formula, symmetry, case, experimental value, method, remark, average volume per atom [Å3/atom]
Ca2ZrSiO6, P4/mmm, 2/2 SL, -, SOGGA11-X, -, 11.7
Cu2CrSbTe4, R-3m, 2/2 SL, -, MACE-MPA-0 (machine-learned potential), -, 31.7
MgNbCo2, Fm-3m, -, -, PBEsol, -, 13.3
orthorhombic perovskite RbNbO3, -, -, "volume = 13.63 Å³/atom (300 K, diffraction)", r2SCAN, -, 13.8
ordered HgSe0.25Te0.75, P3m1, -, -, PBEsol, -, 33.2
AgGaSeS, Pmm2, 3/3 SL, -, PBEsol, -, 22.6
CrMoP2, P-3m1, 3/3 SL, -, HSE06, -, 13.0
chalcopyrite CuAlSe2, -, -, volume = 21.54 Å³/atom (diffraction), PET-OMAD-S (machine-learned potential), -, 21.3
TiMnCo4Sn2, P4/mmm, 1/1 SL, -, r2SCAN, -, 13.6
Ru3Co2Cu, P3m1, -, -, PBEsol, -, 12.3
IrGa2, C2/m, -, IrGa2 (Cmcm): volume = 15.32 Å³/atom (diffraction), r2SCAN, -, 15.4
CsBiS2, R3m, -, -, HSE06, -, 30.6
Ta2NiRh, Pmm2, 1/1 SL, -, r2SCAN, -, 15.0
HfZrCu2Sn4, P4mm, -, -, PBEsol, -, 19.4
Ca2Sn4Se3S3, P2/m, 1/1 SL, -, PBEsol, -, 25.1
ordered NiZr0.5Ti0.5, Pm, 1/1 SL, -, PBEsol, -, 14.8
Sc2BiSb, P3m1, 4 + 4 superlattice, -, r2SCAN, -, 26.6
W2IrRh, Pmma, 2/2 SL, -, PBEsol, -, 14.6
GdYRu2Pd2, Imm2, 1 + 1 superlattice, -, PET-OMat-S (machine-learned potential), -, 18.5
MnCuCo4Sn2, P4/mmm, 1/1 SL, -, r2SCAN, doubtful: it relaxed to a cell whose proportions differ from the given one's by over 8%, 13.3
1T-TaSe2, P-3m1, -, TaSe2 (P63/mmc): volume = 21.67 Å³/atom (diffraction), rev-vdW-DF2, -, 21.8
La2ZnCdSi2, Imm2, 1/1 SL, -, PBEsol, -, 22.9
hexagonal Ti3Sn, -, -, -, r2SCAN, -, 17.9
Mg4RhNiAuAg, R-3m, 2/2 SL, -, r2SCAN, -, 15.9